Computed values

With DFT-PBEsol, we obtain for a (100) slab of SrAgSeF (P4/nmm) (6.3 Å thick layer) a calculated direct band gap of 0.553 eV. With HSE06@PBE, we obtain for WMo2S6 (Cm) a calculated direct band gap of 1.965 eV. Calculations on a (0001) slab of α-quartz SiO2 (9.1 Å thick layer) with revPBE+D3(BJ) yield a calculated direct band gap of 3.890 eV. When bulk SiO2 (P42/mnm) is measured, the optical gap is 8.75 eV (single crystal, 290 K, optical absorption threshold). Calculations on orthorhombic BaF2 with HSE06@PBE yield a calculated direct band gap of 8.948 eV. Measurements on BaF2 (fluorite, Fm-3m) find a smallest direct gap of 11.0 eV (single crystal, Γ15-Γ1 interband transition, above exciton peak, reflection spectra).